C<sub>16</sub>H<sub>22</sub>Br<sub>6</sub>F<sub>2</sub>N<sub>2</sub>Sn [P-1, triclinic] | optB86b-vdW | calculated E<sub>g</sub>^dir: 1.798 eV [experiment: optical gap 2.58 eV]
TiPt2S2Se4 [P-3m1], -2% biaxial strain in the (0001) plane | HSE06+D3(BJ) | calculated E<sub>g</sub>^dir: 0.384 eV
C<sub>28</sub>H<sub>14</sub>Cl<sub>2</sub>N<sub>4</sub> [P-1, triclinic] | M06-SX | calculated E<sub>g</sub>^dir: 0.491 eV
Ga<sub>4</sub>Ge<sub>4</sub>Te<sub>3</sub>S [Pm, monoclinic] | HSE06+D3(BJ) | calculated E<sub>g</sub>^dir: 0.962 eV
C<sub>14</sub>H<sub>4</sub>Br<sub>10</sub> [P-1, triclinic], at 2 GPa | mBEEF | calculated E<sub>g</sub>^dir: 3.157 eV
In<sub>2</sub>Al<sub>4</sub>PSb<sub>5</sub> [Cm, monoclinic], -3.6% biaxial strain in the (001) plane | HSE | calculated E<sub>g</sub>^dir: 1.027 eV | mean in-plane normal stress in the tension-positive convention: -4.846 GPa
Hg<sub>3</sub>Zn<sub>3</sub>Se<sub>4</sub>Te<sub>2</sub> [Cm, monoclinic], +1.6% biaxial strain in the (100) plane, other dimensions held | HSE | calculated E<sub>g</sub>^dir: 0.668 eV | energy relative to the unstrained structure: 4.597 meV/atom | mean in-plane normal stress in the tension-positive convention: 1.689 GPa
Cd<sub>3</sub>Zn<sub>3</sub>S<sub>4</sub>Se<sub>2</sub> [C2/m, monoclinic] | LAK | calculated E<sub>g</sub>^dir: 0.963 eV
Bi2WO6 [C2/m], -4.5% uniaxial strain along [010] | HSE | calculated E<sub>g</sub>^dir: 3.218 eV
Lu<sub>8</sub>O<sub>8</sub>H<sub>7</sub>F [R3m, rhombohedral], at 5 GPa | DD-r2SCANH | calculated E<sub>g</sub>^dir: 5.199 eV
BeSiAs<sub>2</sub> [Amm2, orthorhombic] | HSE | calculated E<sub>g</sub>^dir: 0.714 eV | hole conductivity effective mass (directional harmonic mean): 0.306 m₀
Al<sub>4</sub>CO<sub>4</sub> (aluminium tetraoxycarbide) [Cmc2<sub>1</sub>, orthorhombic], +1.5% uniaxial strain along [001], other dimensions held | DFT-LDA | calculated E<sub>g</sub>^dir: 3.810 eV